DFT results

formula  space group  case  functional  remark  result  lab value
Ta5B6  Cmmm  N_B defect (site 3 of 3), 8.33% N doping  r²SCAN+SOC  -  density of states within about 0.4 eV of the Fermi level 0.261 states/eV per atom  -
Ag3Zn2  R-3m  Mg substituting for Zn, 1 in 14  DFT-PBEsol  -  density of states within about 0.4 eV of the Fermi level 0.280 states/eV per atom  -
Si3CGe2  P3m1  C_i^× defect, supercell size: 24 atoms  DFT (r2SCAN)  -  density of states within about 0.4 eV of the Fermi level 0.228 states/eV per atom  -
Si4C3Ge  Amm2  neutral Cu interstitial, 32-atom cell  DFT-PBEsol  -  density of states within about 0.4 eV of the Fermi level 0.156 states/eV per atom  -
TaTe2  P63/mmc  Se substituting for Te, 1 in 16  r²SCAN+rVV10  doubtful: the cells may differ in a second way, such as a distortion that only some of them made, so their differences needn't come from the stated change  density of states within about 0.4 eV of the Fermi level 0.552 states/eV per atom  -
NbMnP  Pnma  -  DFT (LDA)  -  density of states within about 0.4 eV of the Fermi level 0.883 states/eV per atom; spin polarisation near the Fermi level -29.99 %; largest spin moment on one atom 0.777 μB  ordered moment 1.2 μB (for Mn)
CoNi3GeSi3  Pm  -  DFT-PBE  -  density of states within about 0.4 eV of the Fermi level 0.306 states/eV per atom  -
C11b WSi2  -  Ge_Si defect, substituted fraction x = 1/18  DFT (r2SCAN)  -  density of states within about 0.4 eV of the Fermi level 0.108 states/eV per atom  -
NbWMo2S8  Pmm2  W_i^× defect, supercell size: 24 atoms  PBE+D3(BJ)  -  density of states within about 0.4 eV of the Fermi level 0.214 states/eV per atom  -
Ta4CN  P-3m1  Mo_Ta defect (next to 3 C), substituted fraction x = 1/16  optB88-vdW  -  density of states within about 0.4 eV of the Fermi level 0.376 states/eV per atom  -
Pt9AuHg2P2  Cm  dopants far apart  rev-vdW-DF2  -  density of states within about 0.4 eV of the Fermi level 0.360 states/eV per atom  -
HfSn3Te8  -  freestanding sheet  optB88-vdW  -  density of states within about 0.4 eV of the Fermi level 0.476 states/eV per atom  -